When Sc$_2$Sb (space group P4/nmm) is calculated with r²SCAN, the shear modulus is 47 GPa and the Young's modulus is 117 GPa.

We ran r²SCAN on Fe$_2$Co$_3$Al (space group P$\bar{3}$m1) and found that its net moment is 1.67 μB per atom.

When MgAg$_{2}$SiTe$_{4}$ (space group I$\bar{4}$) is calculated with r2SCAN+rVV10, the net moment is 0.00 μB per atom.

When HfCoGe$_2$ (space group Pbam) is calculated with r²SCAN, the largest atomic moment is 1.04 μB, the magnetisation is 0.00 T, the size of the spin polarisation at Fermi level is 0.00 % and the lead of parallel spins over the best other order is -7 meV per magnetic atom.

We ran r²SCAN on the (010) surface of GdBO3 (space group C2/c) and found that its surface energy is 0.86 J/m².

We ran r2SCAN+U on Mn$_2$FeTaO$_6$ (space group R3) and found that its volume is 11.3 Å³ per atom.

When Sb$_2$TeS$_2$ (101) (space group C2/m) is calculated with r2SCAN+rVV10, the surface energy is 0.23 J/m².

We ran optB86b-vdW on Ga$_2$GeSe (space group I$\bar{4}$2d) and found that its density is 4.98 g/cm³ and its energy above competing phases is 4 meV/atom.

When Ga2AlAsTe3 (space group Cm) is calculated with r2SCAN+rVV10, the energy of formation is -0.43 eV per atom.

When β-As$_4$S$_4$ (space group C2/c) is calculated with HSE06+D3, the volume is 23.3 Å³ per atom. In the lab, As4S4 (C2/c) shows a volume of 25.07 Å³/atom (diffraction).

When Cu2MgSiSeS3 (space group Cm) is calculated with DD-r2SCANH with spin-orbit coupling, the calculated band gap is 3.06 eV.

When wurtzite CdTe (11$\bar{2}$0) (space group P6$_3$mc) is calculated with r²SCAN, the surface energy is 0.23 J/m².

We ran HSE06 on Si$_5$O(PO$_4$)$_6$ (space group R$\bar{3}$) and found that its calculated least direct gap is 7.89 eV.

When CaMgS$_2$ (space group R$\bar{3}$m) is calculated with the RPA on formation and cohesion (on r2SCAN's orbitals), the cohesive energy by the RPA is 4.17 eV per atom and the formation energy by the RPA is -2.07 eV per atom.

When Ni$_6$AlSi (space group P4/mmm) (u: 11.7, j: 0.93, double counting: fixed, bands: r2scan, kelvin: 833) is calculated with r2SCAN+DMFT at 833 K with U = 11.7 eV, J = 0.93 eV and a fixed double counting, the magnetic ions' share of the states at the poorer edge of the gap by DMFT, taken as 0 if there is no gap or a wide band sets it is 0.00 %.

When AlGeO$_3$ (space group P$\bar{3}$1m) is calculated with AFQMC on the volume (with the RPA's size correction and r2SCAN's curve), the bulk modulus by AFQMC is 154.8 GPa and the volume by AFQMC is 11.67 Å³ per atom.